Simulation summary

crystal & space group & case & observed & method & remark & result \\
\hline
zinc-blende MgSe & F-43m & - & MgSe (cubic): density 4.2 g/cm³ & r²SCAN & - & mass density 3.275 g/cc; average distance from each atom to its closest neighbor 2.572 Å; a 5.939 Å; average nearest-neighbor distance at the 4-coordinate Mg site 2.572 Å \\
Ba2TiSnO6 & #25 & - & - & PBEsol & - & mass density 6.647 g/cc; average distance from each atom to its closest neighbor 2.134 Å; a 4.054 Å; length of lattice vector b 8.068 Å; c 4.103 Å; average nearest-neighbor distance at the 8-coordinate Ba site 2.852 Å \\
SbNbO4 & #65 & - & SbNbO4 (stibiocolumbite, Pna21): density 5.68 g/cm³ & PBEsol & - & mass density 5.792 g/cc; average distance from each atom to its closest neighbor 2.027 Å; a 7.028 Å; length of lattice vector b 7.144 Å; c 3.182 Å; average nearest-neighbor distance at the 6-coordinate Sb site 2.252 Å \\
B3NPAs & #156 & - & - & PBEsol & - & mass density 4.070 g/cc; average distance from each atom to its closest neighbor 1.799 Å; a 3.083 Å; c 7.553 Å; average distance from the B site to the atoms in its nearest-neighbour shell 1.881 Å \\
Pt2CoNiSi8 & R3m & - & - & PBE & - & mass density 6.886 g/cc; average distance from each atom to its closest neighbor 2.367 Å; a 3.952 Å; c 39.18 Å; average nearest-neighbor distance at the 8-coordinate Pt site 2.490 Å \\
Fe3Ge & #221 & - & a = 3.66 Å (cubic L1_2 (ε1)) & PBE & - & mass density 8.287 g/cc; average distance from each atom to its closest neighbor 2.572 Å; a 3.637 Å; average nearest-neighbor distance at the 12-coordinate Ge site 2.572 Å \\
NaPAsI & #99 & - & - & PBEsol & - & mass density 3.664 g/cc; average distance from each atom to its closest neighbor 2.591 Å; a 4.303 Å; c 6.261 Å; average nearest-neighbor distance at the 8-coordinate Na site 3.218 Å \\
Mo4Se7S & Cm & - & - & PBE+D3(BJ) & - & mass density 6.897 g/cc; average distance from each atom to its closest neighbor 2.495 Å; a 25.95 Å; length of lattice vector b 3.261 Å; c 5.647 Å; angle β between the conventional lattice vectors a and c 102.6 ° \\
ScBN2 & #123 & - & - & PBE & - & mass density 3.698 g/cc; average distance from each atom to its closest neighbor 2.110 Å; a 2.985 Å; c 4.224 Å; average nearest-neighbor distance at the 6-coordinate B site 2.111 Å \\
LaSc6AlN8 & #25 & - & - & PBE & - & mass density 4.681 g/cc; average distance from each atom to its closest neighbor 2.198 Å; a 3.220 Å; length of lattice vector b 4.563 Å; c 13.22 Å; average nearest-neighbor distance at the 6-coordinate La site 2.473 Å \\
3R-TaS2 & R3m & - & a = 3.32, c = 17.94 Å (3-layer polytype, powder X-ray diffraction); TaS2 (trigonal): density 7.1 g/cm³ (powder, pyknometric) & PBE+D3(BJ) & - & mass density 7.246 g/cc; average distance from each atom to its closest neighbor 2.468 Å; a 3.301 Å; c 17.86 Å; average nearest-neighbor distance at the 6-coordinate Ta site 2.469 Å \\
rock-salt indium(III) antimonide & - & (001)-plane biaxial strain: +1.5% & unstrained InSb (F-43m): density 5.78 g/cm³ (300 K) & r²SCAN & - & mass density 6.808 g/cc; average distance from each atom to its closest neighbor 3.023 Å; minimum first-shell distance around In 3.023 Å; maximum distance from In to its first-shell neighbors 3.089 Å; out-of-plane strain ε_⊥ for the (001) orientation -0.697 % \\
Nb3Ta3PtAl & #146 & - & - & r²SCAN & - & mass density 12.52 g/cc; average distance from each atom to its closest neighbor 2.651 Å; a 7.317 Å; c 8.958 Å; average nearest-neighbor distance at the 14-coordinate Ta site 3.005 Å \\
Al6N5As & P3m1 & - & - & PBEsol & - & mass density 3.465 g/cc; average distance from each atom to its closest neighbor 1.937 Å; a 3.073 Å; c 17.99 Å; average nearest-neighbor distance at the 4-coordinate As site 2.940 Å \\
C (carbon) & #227 & - & density 3.51 g/cm³ (diamond, 298 K, type I), a = 3.57 Å (diamond, experimental reference value) & PBE & - & mass density 3.501 g/cc; average distance from each atom to its closest neighbor 1.547 Å; a 3.572 Å; average nearest-neighbor distance at the 4-coordinate C site 1.547 Å \\
Ag2HgSiTe4 & I-42m & - & - & r²SCAN & - & mass density 6.278 g/cc; average distance from each atom to its closest neighbor 2.643 Å; a 6.324 Å; c 12.63 Å; average nearest-neighbor distance at the 4-coordinate Ag site 2.767 Å \\
Sc3Y2N5 & #139 & - & - & PBEsol & - & mass density 5.072 g/cc; average distance from each atom to its closest neighbor 2.238 Å; a 3.294 Å; c 23.10 Å; average nearest-neighbor distance at the 6-coordinate Y site 2.365 Å \\
MgHfO3 (magnesium hafnate) & #161 & - & - & PBEsol & - & mass density 7.349 g/cc; average distance from each atom to its closest neighbor 2.032 Å; a 5.263 Å; c 14.18 Å; average nearest-neighbor distance at the 6-coordinate Hf site 2.093 Å \\
Co (cobalt metal) & #229 & - & a = 2.82 Å (bcc); Co (α, hexagonal, P63/mmc): density 8.9 g/cm³ & PBE & - & mass density 8.861 g/cc; average distance from each atom to its closest neighbor 2.430 Å; a 2.806 Å; average nearest-neighbor distance at the 8-coordinate Co site 2.430 Å \\
Pb2ZrNbO6 & #25 & - & - & PBE & - & mass density 8.024 g/cc; average distance from each atom to its closest neighbor 2.127 Å; a 4.161 Å; length of lattice vector b 5.856 Å; c 5.899 Å; average nearest-neighbor distance at the 6-coordinate Nb site 2.056 Å \\
Mg6CdSn & #123 & - & - & PBE & - & mass density 3.489 g/cc; average distance from each atom to its closest neighbor 3.143 Å; a 4.446 Å; c 9.079 Å; average nearest-neighbor distance at the 12-coordinate Cd site 3.157 Å \\
YAgOTe & #156 & - & - & PBE & - & mass density 6.016 g/cc; average distance from each atom to its closest neighbor 2.408 Å; a 4.072 Å; c 6.543 Å; average distance from the Ag site to the atoms in its nearest-neighbour shell 2.301 Å \\
wurtzite gallium(III) arsenide & #186 & - & GaAs (cubic, F-43m): density 5.32 g/cm³ (298 K) & PBE & doubtful & mass density 5.055 g/cc \\
Mg2ScGa3O8 & #166 & - & - & PBEsol & - & mass density 4.722 g/cc; average distance from each atom to its closest neighbor 1.994 Å; a 5.964 Å; c 14.75 Å; average nearest-neighbor distance at the 6-coordinate Sc site 2.086 Å \\